Computed values

With DFT (PBE), we obtain for cubic MgO$_{8}$Rh$_{4}$Zn (space group F$\bar{4}$3m) a bulk modulus of 172 GPa.

Calculations on the (001) surface plane of gold (Au) (14.6 Å thick film) with PBE+D3(BJ) yield a work function of 5.1 eV. Measurements on it find a work function of 5.47 eV (fcc, single crystal, (001) face).

With MACE-MPA-0 (machine-learned potential), we obtain for a neutral Ge vacancy in Hf3Ge2 (space group P4/mbm) (30-atom cell, Hf-rich) a formation energy of 1.2 eV.

With r²SCAN+D3(BJ)-ATM, we obtain for the (11$\bar{2}$0) surface plane of trigonal MgO$_{3}$Zn$_{2}$ (space group P3m1) (6.5 Å thick film) a calculated smallest direct gap of 2.276 eV. In the lab, MgO3Zn2 (alloy, P63mc) shows a band gap of 3.99 eV (film, optical transmission).